A Cd_{Sc} center in AlIn2N4Sc in Amm2, #38 (1 in 4) was studied in DFT-HSE06, where its calculated widest gap near the Fermi level equals 1.021 eV, its calculated gap between filled and empty levels equals 0.627 eV, its net spin moment of the cell equals 1 μB and its largest spin moment on one atom equals 0.316 μB. Within HSE12s, Al3Pt4Sc in R-3m, #166 is found to have a calculated band gap of 0.0 eV. Nb3Mo13 in Pm-3m was studied in DFT-PBEsol (remark: doubtful), where its density of states within about 0.4 eV of the Fermi level equals 0.496 states/eV per atom. Within WC, the (10-10) surface of Hf2Zr7 in P-62m (7.5 Å film) is found to have a work function of 3.6 eV. a BaNbO6Rh(11-20) slab in P312, #149 (5.3 Å film) was studied in DFT-r2SCAN, where its surface energy equals 0.6 J/m2. Within DFT-PBEsol, a FeMn4Ti5(101) slab in P4/mmm, #123 (5.8 Å film) (remark: doubtful) is found to have a work function of 3.7 eV. Within DFT-r2SCAN, Al4La2MgZn3 in P-4m2, #115 is found to have a density of states within about 0.4 eV of the Fermi level of 0.312 states/eV per atom. Within HISS, a SiTi2(11-20) slab in P63/mmc, #194 (8.8 Å film) (remark: doubtful: it includes the strain energy of another functional's geometry) is found to have a surface energy of 2.2 J/m2. Within rMGGAC, a Zr_{Al} center (site 1 of 2) in strontium dialuminate in C2/c, #15 (1 in 8) is found to have a net spin moment of the cell of 1 μB. AsBa2BiCd in Cmc21, #36 was studied in DFT-HSE06, where its formation energy equals -1.0 eV/atom. Within DFT-r2SCAN, an As_{Si} center in Al3FeSi2 in Pbcn, #60 (1 in 8) is found to have a density of states within about 0.4 eV of the Fermi level of 0.227 states/eV per atom. Within DFT-HSE06, a Sn_{Ni} center in nickel trialuminide in Pnma, #62 (1 in 8) (remark: doubtful) is found to have a substitution energy of 3.8 eV. Within DFT-PBEsol, AsRhSc in P-62m, #189 is found to have a bulk modulus of 163 GPa. Te substituting for S (next to 6 Mg) in MgPbSSe in P-6m2 (1 in 8) was studied in DFT-HSE06 (remark: doubtful: it includes the strain energy of another functional's geometry), where its substitution energy equals 0.8 eV. Within r²SCAN+SOC, an Y2Zn3Zr(10-10) slab in P-3m1, #164 (16.8 Å film) (remark: doubtful: it includes the strain energy of another functional's geometry) is found to have a surface energy of 1.4 J/m2. Within DFT (LDA), the (110) surface of IrSnSe in P21/c (8.6 Å film) (remark: doubtful: it includes the strain energy of another functional's geometry) is found to have a surface energy of 1.7 J/m2. Within SG4, a neutral Na vacancy in NaAuPbTe2 in P-1 (30-atom cell, from the pure elements) (remark: doubtful: it includes the strain energy of another functional's geometry) is found to have a formation energy of 2.3 eV. A free-standing 2D crystal of CdI4V in C2/m, #12 (1 layer) was studied in HSE06+D3, where its magnetic moment equals 0.5 μB/atom. an Al4Ir2NiPt(110) slab in P4mm, #99 (10.4 Å film) was studied in r²SCAN+rVV10, where its surface energy equals 2.1 J/m2. MoTa3 in Pmma, #51 was studied in r²SCAN+SOC, where its volume equals 17 Å³/atom. a H6RuSr2(110) slab in Fm-3m, #225 (10.6 Å film) was studied in TPSS, where its electron affinity equals 1.7 eV. Within WC, an α-boron(10-11) slab (4.0 Å film) (remark: doubtful: it includes the strain energy of another functional's geometry) is found to have a surface energy of 2.5 J/m2. Within HSE12s, a Sb_{Pd} center in GePdTi in P-62m, #189 (1 in 9) is found to have a density of states within about 0.4 eV of the Fermi level of 0.486 states/eV per atom. La substituting for Gd in GdP5 in P21/m (1 in 6) was studied in DFT-PBEsol, where its lattice constant a equals 4.797 Å, its lattice constant b equals 9.456 Å, its lattice constant c equals 5.370 Å, its mean distance from the doped site to its 8 nearest neighbours equals 3.037 Å and its change in volume per atom equals 0.017 %. The (101) surface of Ni5CuAl4 in P4/mmm (11.3 Å film) was studied in DFT-PBEsol, where its surface energy equals 2.5 J/m2. Within DFT-r2SCAN, Fe substituting for Rh (next to 3 Pt, 6 Rh and 3 Ru) in Ru7Rh2Pt5 in P3m1 (25% Fe) (remark: doubtful) is found to have a net spin moment of the cell of 2.281 μB. a Nb2W5(0001) slab in R-3m, #166 (19.3 Å film) was studied in DFT-r2SCAN, where its surface energy equals 3.6 J/m2. beta-LiSn was studied in DFT-PBEsol, where its volume equals 21 Å³/atom. Experimentally, LiSn (P2/m) has a volume of 20.53 Å³/atom (diffraction). Within DFT-PBEsol, B2CoLaRu in I-4m2, #119 is found to have an elastic constant C33 of 179.3 GPa, an elastic constant C44 of 42.70 GPa, a Poisson's ratio (Hill average) of 0.277, a longitudinal speed of sound in a polycrystal of 5.481 km/s, a transverse speed of sound in a polycrystal of 3.044 km/s and an elastic Debye temperature of 417.3 K. a Mo3NbW2(010) slab in Cmmm, #65 (4.7 Å film) was studied in DFT-HSE06, where its density of states within about 0.2 eV of the Fermi level equals 1.461 states/eV per atom. A Li_{Zn} center in Rh9W2Zn in P4/mmm, #123 (1 in 4) was studied in DFT-PBEsol, where its density of states within about 0.4 eV of the Fermi level equals 0.770 states/eV per atom. Within SOGGA, an AlCu6Zn5(010) slab in Cmmm, #65 (18.9 Å film) (remark: doubtful: it includes the strain energy of another functional's geometry) is found to have a surface energy of 1.5 J/m2.